DFT results

ZnBe2Te3 [Cc] / HSE06 hybrid DFT / calculated least direct gap: 3.11 eV / calculated band gap with spin-orbit coupling: 2.44 eV / density: 5.29 g/cm³ / energy above competing phases: 14 meV/atom
wurtzite AlAs [P63mc] / HSE06+D3 / calculated least direct gap: 2.63 eV / density: 3.82 g/cm³ / energy above competing phases: 7 meV/atom; vs observed: AlAs (F-43m): smallest direct gap = 2.9 eV (300 K); AlAs (phase not stated): density = 3760 kg/m³ (4 K)
SrB$_{2}$S$_{4}$ [P2$_{1}$/c, No. 14] / HSE06 hybrid DFT / calculated least direct gap: 3.82 eV / calculated band gap with spin-orbit coupling: 3.82 eV
SnGe$_{2}$O$_{6}$ [C2/c, No. 15] / HSE06 hybrid DFT / calculated least direct gap: 4.36 eV / density: 4.95 g/cm³ / energy above competing phases: 48 meV/atom
HgGeS [P2$_{1}$/m, No. 11] / HSE06 hybrid DFT / calculated least direct gap: 1.57 eV / calculated band gap with spin-orbit coupling: 0.42 eV
Te$_{2}$SeO$_{7}$ [Pmn2$_{1}$, No. 31] / HSE06+D3 / calculated least direct gap: 4.74 eV / density: 4.94 g/cm³ / energy above competing phases: 26 meV/atom; vs observed: density = 4.82 g/cm³ (directly measured density, not X-ray)
PbIn$_{2}$Te$_{4}$ [Cccm, No. 66] / HSE06 hybrid DFT / calculated least direct gap: 1.50 eV
monoclinic Ga2S3 [Cc] / HSE06 hybrid DFT / calculated least direct gap: 2.93 eV / density: 3.51 g/cm³ / energy above competing phases: -27 meV/atom; vs observed: band gap = 3.05 eV (monoclinic, single crystal, 300 K, thermoreflectance), density = 3.77 g/cm³ (monoclinic, wurtzite superstructure)
InGaS3 [P61] / HSE06 hybrid DFT / calculated least direct gap: 3.22 eV / calculated band gap with spin-orbit coupling: 3.19 eV; vs observed: band gap = 2.73 eV (imaging spectroscopic ellipsometry)
CdMnSn2O6 [R3] / HSE06 hybrid DFT / calculated least direct gap: 1.92 eV / calculated band gap with spin-orbit coupling: 1.92 eV
Ba$_{4}$P$_{2}$O [P2$_{1}$/c, No. 14] / HSE06 hybrid DFT / calculated least direct gap: 1.70 eV / calculated band gap with spin-orbit coupling: 1.69 eV
ZnHfO$_{3}$ [R-3, No. 148] / PBE0 / calculated least direct gap: 6.66 eV / calculated band gap with spin-orbit coupling: 6.42 eV / density: 8.35 g/cm³ / energy above competing phases: 118 meV/atom
SrCaNi(PO4)2 [P-1] / r2SCAN+U / calculated least direct gap: 3.71 eV / calculated band gap with spin-orbit coupling: 3.71 eV
CaMg$_{3}$GeN$_{4}$ [I4$_{1}$/a, No. 88] / HSE06 hybrid DFT / calculated least direct gap: 3.52 eV / calculated band gap with spin-orbit coupling: 3.42 eV / density: 3.52 g/cm³ / energy above competing phases: -23 meV/atom
PbDy₂Te₄ (lead dysprosium telluride) [P2/m] / HSE06 hybrid DFT (remark: 4f levels left out) / calculated least direct gap: 1.74 eV / calculated band gap with spin-orbit coupling: 1.32 eV
Y$_{7}$ScO$_{12}$ [C2/c, No. 15] / r2SCAN0 / calculated least direct gap: 6.61 eV / density: 4.96 g/cm³ / energy above competing phases: 15 meV/atom
AgAl$_{5}$S$_{8}$ [F-43m, No. 216] / HSE06 hybrid DFT / calculated least direct gap: 2.43 eV
Ag$_{2}$SiSeS$_{2}$ [Cmc2$_{1}$, No. 36] / HSE06+D3 / calculated least direct gap: 2.48 eV / calculated band gap with spin-orbit coupling: 2.26 eV / density: 4.94 g/cm³ / energy above competing phases: 47 meV/atom
nickelous sulfate [Pnma, No. 62] / r2SCAN+U / calculated least direct gap: 3.87 eV
LiGdS$_{2}$ [R-3m, No. 166] / HSE06 hybrid DFT / calculated least direct gap: 2.83 eV
BiAl₂Se₄ (bismuth aluminum selenide) [P4/nnc] / HSE06 hybrid DFT / calculated least direct gap: 3.06 eV / calculated band gap with spin-orbit coupling: 2.13 eV
Y$_{2}$BeO$_{4}$ [Pnma, No. 62] / r2SCAN meta-GGA / calculated least direct gap: 4.73 eV
NaCl-type strontium monoxide / r2SCANh / calculated least direct gap: 4.69 eV / density: 5.03 g/cm³; vs observed: smallest direct gap = 5.79 eV (NaCl type, single crystal, 2 K, direct gap at X point), density = 5.02 g/cm³
Ag2ZnSiTe4 [I-4] / HSE06+D3 / calculated least direct gap: 1.73 eV / density: 5.98 g/cm³ / energy above competing phases: 5 meV/atom